Calculated properties

Task: estimate the MACE-MPA-0 (machine-learned potential) result for Ir4Cu (I4/m, tetragonal).
Answer: lowest optical-branch frequency at the BZ center (negative for an imaginary mode) 108.3 1/cm

Q: What does r2SCAN give for TaNb3Co2Si4 (C2, monoclinic)?
A: The incompressibility is 227 GPa.

Q: What does PBEsol give for Hg3Sn3Se4Te2 (C2/m, monoclinic)?
A: The electronic density of states near the Fermi level (within about 0.4 eV) is 0.305 states/eV per atom.

Task: estimate the r2SCAN result for Hf5ZrZn2O2 (Amm2, orthorhombic).
Answer: longest Zr–X distance (X = first-shell neighbor) 2.289 Å

Q: What does PET-OMat-S (machine-learned potential) give for HfTi2N3 (C2/m, monoclinic) (+1% biaxial strain in the (010) plane)?
A: The atomic volume is 10.6 Å³ per atom.

Q: What does PBEsol give for AlB2-type TaB2 (P6/mmm)?
A: The lattice constant a is 3.089 Å, the c lattice constant is 3.287 Å, the D_calc is 12.39 g/cm3 and the nearest-neighbor distance averaged over all atoms is 1.997 Å.
In the lab, TaB2 (P6/mmm) shows a = 3.098, c = 3.225 Å (C32 (AlB2 type)) and a density of 12.6 g/cm³ (AlB2 type, X-ray density).

Q: What does PBEsol+SOC give for MgZr2Mo (P4/mmm) (remark: doubtful: it includes the strain energy of another functional's geometry)?
A: The E_f is 0.00 eV/atom.

Q: What does r2SCAN give for Ta2NbMo3 (R-3m, rhombohedral)?
A: The calculated E_gap is 0.00 eV.

Task: estimate the HSE06 result for Mg2ZnHg4Te7 (R3m, rhombohedral).
Answer: calculated E_gap 0.65 eV

Task: estimate the HSE06 result for BePbHgSe3 (Cm).
Answer: D_calc 6.677 g/cm3, nearest-neighbor distance averaged over all atoms 2.420 Å, lattice constant a 13.72 Å, b-axis length 4.039 Å, c lattice constant 6.328 Å and interaxial angle β in the conventional cell 111.9 deg

Task: estimate the r2SCAN-L result for NiBiNO (P4/nmm, tetragonal) (at 12 GPa).
Answer: calculated E_gap 0.00 eV

Q: What does PBEsol give for Na5InF8 (R-3m, rhombohedral)?
A: The calculated E_gap is 4.56 eV.

Task: estimate the LDA result for Cs2Na2Mg4Sb3As (I4mm, tetragonal) (remark: doubtful: it includes the strain energy of another functional's geometry).
Answer: E_f -0.55 eV/atom

Q: What does PBEsol give for Ag2ZnGeS2Se2 (Fmm2, orthorhombic)?
A: The incompressibility is 64 GPa.

Task: estimate the MACE-MPA-0 (machine-learned potential) result for MgCd2HgS4 (I-42m).
Answer: incompressibility 51 GPa

Task: estimate the MS-B86bl result for LaNiGa3 (I4mm, tetragonal).
Answer: electronic density of states near the Fermi level (within about 0.2 eV) 0.487 states/eV per atom

Q: What does PBEsol give for Ni9ZnGa2 (P4/mmm, tetragonal)?
A: The atomic volume is 11.0 Å³ per atom.

Task: estimate the PBEsol result for Pd4Mn5 (Immm, orthorhombic) (remark: not the ground state).
Answer: incompressibility 124 GPa

Q: What does SevenNet-l3i5 (machine-learned potential) give for Magnéli phase V9O17?
A: The atomic volume is 10.5 Å³ per atom.
When V9O17 (P-1) is measured, the volume is 9.96 Å³/atom (diffraction).

Task: estimate the MACE-MPA-0 (machine-learned potential) result for Rh4CuNiAl6 (C2/m, monoclinic).
Answer: atomic volume 13.3 Å³ per atom

Task: estimate the PET-OMat-S (machine-learned potential) result for Co2Ag2Cu (I4mm, tetragonal).
Answer: lowest optical-branch frequency at the BZ center (negative for an imaginary mode) 78.93 1/cm

Task: estimate the r2SCAN result for Cr8Al (I4/mmm) (+1% uniaxial strain along [001], other dimensions held).
Answer: electronic density of states near the Fermi level (within about 0.2 eV) 0.712 states/eV per atom and stress along the uniaxial loading direction (positive for tension) 4.788 GPa

Q: What does PBEsol give for Y4AuAsSe2 (P2/m) (+0.8% uniaxial strain along [010])?
A: The calculated E_gap is 0.00 eV.

Task: estimate the rVV10 result for C4H2N2O4 (P21/c, monoclinic) (at 1.5 GPa) (remark: without LO-TO splitting).
Answer: highest Γ-point phonon frequency 3151 1/cm